DFT results

## A-La₂O₃, under uniaxial strain of -1% in the [0001] direction
HSE06@PBE results
calculated minimum direct band gap: 5.882 eV
experimental value: La2O3 (C-form, Ia-3): optical gap = 5.6 eV (film, onset of strong absorption, UV absorption edge)

## GaAlAsSb in Pmm2
PBE+D3(BJ) results
calculated minimum direct band gap: 0.381 eV

## zinc-blende BeSe in F-43m
LDA results
calculated minimum direct band gap: 4.066 eV
experimental value: smallest direct gap = 5.5 eV (zincblende, direct gap at zone centre)

## PbSnO₃ (lead tin oxide) in Cmcm, #63
HSE06 results
calculated minimum direct band gap: 3.147 eV
experimental value: PbSnO3 (Fd-3m): band gap = 2.8 eV (powder, UV-vis diffuse reflectance)

## MgInGaO₄ (magnesium indium gallium oxide) in R3m, #160
PBEsol results
calculated minimum direct band gap: 2.210 eV

## α-NaAlO₂, +1.2% equibiaxial strain in (0001)
GW (G0W0 from PBEsol) results
calculated minimum direct band gap: 7.185 eV

## Pb2HfSnO6 in P4/m, -2.25% biaxial strain in the (001) plane
HSE06@PBE results
calculated minimum direct band gap: 3.248 eV

## wurtzite AlN in P6₃mc, #186
HSE06+D3(BJ) results
calculated minimum direct band gap: 5.562 eV
experimental value: band gap = 6.28 eV (wurtzite, 300 K)

## PbAl2S4 in Cccm, +1% biaxial strain in the (001) plane
LDA results
calculated minimum direct band gap: 2.379 eV

## 1T-HfSe₂ in P3̄m1, #164
GW (G0W0 from PBE) results
calculated minimum direct band gap: 2.163 eV
experimental value: smallest direct gap = 2.02 eV (1T, reflectivity)

## TiCSi₂O₈ in C2, #5
PBEsol results
calculated minimum direct band gap: 3.857 eV

## K2MgF2Cl2 in I4/mmm
rVV10 results
calculated minimum direct band gap: 4.882 eV